Calculated properties

| Formula | Symmetry | System | Functional | Remark | Result | experiment |
|---|---|---|---|---|---|---|
| HfZrV2S8 | P1 | - | mBJ | - | net spin moment 0.17 μB/atom | - |
| InN | F-43m | (110) surface, 5.3 Å film | PBEsol | - | E_vac − E_VBM 5.24 eV | - |
| BaTiO₃ | Amm2 | substitutional Ni impurity at the Ti site, x_Ni = 25% | HSE06 | doubtful | calculated largest gap near EF 1.729 eV | undoped BaTiO3 (P4mm): band gap = 3.2 eV |
| vacancy-ordered double perovskite Cs₂SnBr₆ | - | - | PET-OMat-S (machine-learned potential) | - | V/N 39.8 A^3/atom | - |
| Ca₂Au₂Pb | P4/mbm | - | PET-OMAD-S (machine-learned potential) | - | enthalpy of formation -0.69 eV/atom | - |
| TiSiN2O | Cc | (010) surface, 11.6 Å film | PBEsol | - | E_vac − E_VBM 5.22 eV | - |
| InTiF4 | P-43m | (110) surface, 7.2 Å film | PBEsol | - | net spin moment 0.17 μB/atom | - |
| SrCaTi2O6 | I-42m | (100) surface, 8.1 Å film | PBE | - | electron affinity χ 3.62 eV | - |
| Cd₅SSe₂Te₂ | R3m | (112̄0)-oriented surface, 4.5 Å thick | PBE+D3 | - | calculated Eg^dir 2.037 eV | - |
| SrGe₂ | P3̄m1 | (112̄0)-oriented surface, 4.1 Å thick | r2SCAN | - | E_vac − E_VBM 3.68 eV | - |
| TaNb₂C₃ | P3̄m1 | substitutional Ti impurity at the Nb site, 1-in-8 replacement | optB88-vdW | doubtful: it includes the strain energy of another functional's geometry | energy of substitution -0.87 eV | - |
| rutile-type WO₂ | - | substitutional N impurity at the O site, x_N = 6.25% | r2SCAN | - | electronic density of states near the Fermi level (within about 0.4 eV) 0.300 states/eV per atom | - |
| Rb4Ca3CdCl12 | Im-3m | - | SevenNet-l3i5+D3(BJ) (machine-learned potential) | - | Debye temperature (elastic) 233.9 K | - |
| MgMnMo2N4 | P-3m1 | (11-20) surface, 5.7 Å film | HSE03 | - | net spin moment 0.41 μB/atom | - |
| Cu₂ZrWO₆ | R3̄ | (112̄0)-oriented surface, 10.4 Å thick | PBEsol | - | mean NN distance 1.881 Å; film thickness (nucleus to nucleus) 10.57 Å; minimum interatomic distance 1.781 Å | - |
| InGaP₂ | R3m | substitutional Ge impurity at the P site (next to 1 Ga and 3 In), x_Ge = 6.25% | BLYP | doubtful: the moment doesn't fit the electron count, so bands are partly filled on this k-mesh | calculated highest occupied to lowest unoccupied eigenvalue gap 0.000 eV | - |